orthorhombic PdSe2 in Pbca by r2SCAN+rVV10 (remark: without LO-TO splitting) → highest-frequency Γ mode without LO–TO splitting 267 cm-1; vs measured: highest zone-centre phonon = 271.5 cm⁻¹ (orthorhombic puckered pentagonal layered, 300 K, Raman)
3R-cuprous chromite by rev-vdW-DF2 (remark: without LO-TO splitting) → highest-frequency Γ mode without LO–TO splitting 667 cm-1; vs measured: highest zone-centre phonon = 703 cm⁻¹ (3-layer polytype, powder, Raman)
Nb₂CAs MAX phase in P6₃/mmc by PET-OMAD, harmonic, on a structure that the potential relaxed and DFT didn't (remark: without LO-TO splitting) → highest-frequency Γ mode without LO–TO splitting 603 cm-1
tetragonal sodium thiophosphate by r2SCAN+rVV10 (remark: without LO-TO splitting) → highest-frequency Γ mode without LO–TO splitting 561 cm-1; vs measured: highest zone-centre phonon = 570 cm⁻¹ (powder, 100 K, Raman)
LiNiPO4 in Pnma by r2SCAN+D3 (remark: without LO-TO splitting) → highest-frequency Γ mode without LO–TO splitting 1139 cm-1
ε-iron monosilicide in P2₁3 by optB86b-vdW (remark: without LO-TO splitting) → highest-frequency Γ mode without LO–TO splitting 470 cm-1; vs measured: highest zone-centre phonon = 436 cm⁻¹ (cubic B20, Raman scattering)
skutterudite CoAs3 in Im-3 by optB88-vdW (remark: without LO-TO splitting) → highest-frequency Γ mode without LO–TO splitting 302 cm-1
cubic silicon pyrophosphate in Pa-3 by LAK (remark: without LO-TO splitting) → highest-frequency Γ mode without LO–TO splitting 1365 cm-1; vs measured: highest zone-centre phonon = 1234 cm⁻¹ (cubic, polycrystal, Ag mode, Raman spectroscopy)